Calculated properties

With DFT-LDA, we obtain for cubic Mn3Ga (space group Fm-3m) (no spin) a density of states within about 0.4 eV of the Fermi energy of 1.651 states/eV per atom.
With MACE-MPA-0 (machine-learned potential), we obtain for Ba2SnSi2O8 (space group P4bm) an E_form of -2.79 eV atom⁻¹.
Calculations on PdHfO3 (space group R-3) (+2% uniaxial strain along [0001]) with GGA-PBE yield a density of states within about 0.2 eV of the Fermi energy of 1.067 states/eV per atom, an E_strained − E_unstrained of 1.806 meV atom⁻¹ and an axial stress under uniaxial loading (tensile positive) of 2.334 GPa.
Calculations on K2NiF4-type Sr2SnO4 (space group I4/mmm) (-0.8% biaxial strain in the (110) plane) with r²SCAN yield an out-of-plane strain normal to (110) of 0.631 %.
With GGA-PBEsol, we obtain for GaAl2As2P (space group P3m1) a C33 of 149.1 GPa, a C44 of 37.74 GPa, a Poisson's ratio (Voigt–Reuss–Hill average) of 0.263, a hardness (Vickers, empirical estimate) of 6.470 GPa, a longitudinal wave velocity of the polycrystalline aggregate of 5.889 km s⁻¹ and a vt (polycrystal) of 3.341 km s⁻¹.
Calculations on V5SnN6 (vanadium tin nitride) (space group C2/m) with GGA-PBEsol yield a mass density of 6.888 g/cm³, a mean NN distance of 2.015 angstrom, a unit-cell edge length a of 5.264 angstrom, a lattice constant b of 8.723 angstrom, a lattice constant c of 5.031 angstrom and a β (conventional cell) of 107.3 °.
Calculations on CsHSO4 (space group P21/c) (-1.5% biaxial strain in the (100) plane) with GGA-PBE yield an E_strained − E_unstrained of 0.832 meV atom⁻¹ and a mean in-plane stress (negative in compression) of -0.303 GPa.
With r²SCAN, we obtain for Nb3Mo3C4 (niobium molybdenum carbide) (space group P4mm) a volume per atom of 12.3 Å^3/atom.
Calculations on AlB2-type TaB2 (space group P6/mmm) (+1.5% biaxial strain in the (0001) plane) with GGA-PBEsol (remark: without LO-TO splitting) yield a highest phonon wavenumber at q = 0 (without LO–TO splitting) of 765 cm^-1.
With GGA-PBEsol, we obtain for TiHfCN (space group P4/mmm) (+1% biaxial strain in the (001) plane) a density of states within about 0.2 eV of the Fermi energy of 0.313 states/eV per atom and an average vF of 6.399 10⁵ m/s.
With GGA-PBEsol, we obtain for a 2D sheet of MoReS2Se2 a unit-cell edge length a of 3.139 angstrom, a lattice constant b of 5.547 angstrom, a mean NN distance of 2.420 angstrom, a z_max − z_min of the atomic positions of 3.433 angstrom, a shortest S–neighbor distance in the first coordination shell of 2.356 angstrom and a longest S–neighbour distance in the first coordination sphere of 2.442 angstrom.
Calculations on ThRu2Sn2 (space group I4/mmm) (on the lattice of ThRu2Ge2) with GGA-PBEsol yield a density of states within about 0.2 eV of the Fermi energy of 0.463 states/eV per atom.
With non-SCC DFTB (tight binding), we obtain for SiO2 (space group Fd-3m) (at 1.5 GPa) a volume per atom of 16.1 Å^3/atom. Experiment gives SiO2 (Fd-3m) at ambient pressure a volume of 15.04 Å³/atom (diffraction).
With DFT-LDA, we obtain for beta-quartz GeO2 (space group P6222) a calculated electronic band gap of 2.98 eV. In the lab, GeO2 (rutile, P42/mnm) shows a band gap of 4.68 eV.
With GGA-PBEsol, we obtain for MnNbO4 (space group I-4m2) (remark: doubtful: it includes the strain energy of another functional's geometry) an E_form of -2.25 eV atom⁻¹.
Calculations on ZnMnSeS (space group P3m1) (+1.6% biaxial strain in the (0001) plane, other dimensions held) with GGA-PBE yield a largest atomic spin magnetic moment of 4.273 μ_B, an E_strained − E_unstrained of 4.129 meV atom⁻¹ and a mean in-plane stress (negative in compression) of 1.981 GPa.
With PET-OMat-S (machine-learned potential), we obtain for ordered PbS0.4Se0.6 (space group R-3m) a volume per atom of 28.8 Å^3/atom.
Calculations on Ca2AlTaO6 (calcium aluminum tantalum oxide) (space group P4/mmm) with mBJ yield a directionally averaged hole effective mass (harmonic mean) of 1.387 m₀.
With GGA-PBE, we obtain for BaPt2S3 (barium platinum sulfide) (space group P41212) a unit-cell edge length a of 6.877 angstrom, a lattice constant c of 12.43 angstrom, a mass density of 7.051 g/cm³ and a mean NN distance of 2.476 angstrom. As measured, it has a = 6.765, c = 12.349 Å (diffraction).
Calculations on PbSiAs2 (space group R3m) (at 6 GPa) with DFT-LDA yield a volume per atom of 21.6 Å^3/atom.
With DFT-LDA, we obtain for Sr2RuSnO6 (space group C2/m) a volume per atom of 12.5 Å^3/atom.
Calculations on CrF2 (chromium fluoride) (space group P21/c) (+2.4% biaxial strain in the (100) plane, other dimensions held) with r2SCAN+rVV10 (remark: without LO-TO splitting) yield a highest phonon wavenumber at q = 0 (without LO–TO splitting) of 500 cm^-1.
With MACE-MPA-0 (machine-learned potential), we obtain for CoPt2NiSi4 (space group Pm) (-1% biaxial strain in the (010) plane) an E_strained − E_unstrained of 1.708 meV atom⁻¹ and a mean in-plane stress (negative in compression) of -2.049 GPa.
Calculations on ordered AlP0.4As0.6 (space group R3m) (-0.5% biaxial strain in the (0001) plane) with GGA-PBE yield a directionally averaged hole effective mass (harmonic mean) of 0.286 m₀, an E_strained − E_unstrained of 0.644 meV atom⁻¹ and a mean in-plane stress (negative in compression) of -0.859 GPa.